[G0W0 with spin-orbit coupling] hexagonal CaGa2P2 (P6_3/mmc): calculated band gap = 1.00 eV
[PBE0] scheelite-type calcium molybdenum oxide (remark: without LO-TO splitting): highest optical phonon frequency at Γ = 928 cm-1; vs experiment: highest zone-centre phonon 877 cm⁻¹ (Raman spectroscopy)
[r2SCAN] hexagonal C2CrTi (P6_3/mmc), (10-10) surface: surface formation energy = 2.08 J m⁻²
[HSE06] tetragonal AsO8VY2 (I-4m2): lattice thermal conductivity along the most conductive direction at 300 K from the Boltzmann transport equation with HSE06 = 11.06 W/(m K)
[strained cells' stresses (r2SCAN+U)] orthorhombic CuLuO3 (Pnma): longitudinal elastic constant supplied to AMSET = 245 GPa
[BSE on r2SCAN] rhombohedral LiO6SbSr3 (R-3c): O K-edge XLD = 0.372 Mb, redshift of the first oxygen K-edge peak from the conduction band onset by the Bethe-Salpeter equation = 1.3 eV
[r2SCAN] hexagonal Hf3N4Zr (P-6m2): calculated density = 12.06 g/cm3, energy above the lowest-energy combination of other phases = 0 meV atom⁻¹, cohesive energy E_c = 7.43 eV/atom, DOS(E_F) = 0.08 per eV per atom
[r2SCAN, with independent particles] cubic magnesium hexaboride (MgB6) (Pm-3m), gap: own, wavelength: 365, period: 100, width: 30, height: 150: thin-film refractive index (n) at λ = 365 nm = 4.01, k (film, λ = 365 nm) = 0.66
[PBEsol] Ni5Rh4 (I4/mmm): magnetic moment = 0.48 μB per atom
[r2SCAN] cubic MgSi23 (Pm-3n): magnetic moment = 0.00 μB per atom
[Boltzmann equation in PET-OMat, on a structure that the potential relaxed and DFT didn't] tetragonal CuOPmSe (P4/nmm), temperature: 300: phonon ⟨Γ/ω⟩ at 300 K (MLIP, BTE) = 19.74 %
[HSE06] orthorhombic O2Rb2Sn (P2_12_12_1): calculated band gap = 3.02 eV
[r2SCAN] tetragonal BeLi2S4Si (I-4): magnetic moment = 0.00 μB per atom
[phonons alone in PBEsol, at 300 K] V6GaC4 (Cmcm): electron mean free path λ (300 K) = 4.2 nm
[strained cells' stresses (r2SCAN)] aragonite calcium carbonate (Pnma): longitudinal elastic constant supplied to AMSET = 129 GPa
[r2SCAN] monoclinic Na2NbO4Rb (P2_1/m), (010) surface (remark: perhaps lowered by a distortion): surface formation energy = 0.39 J m⁻²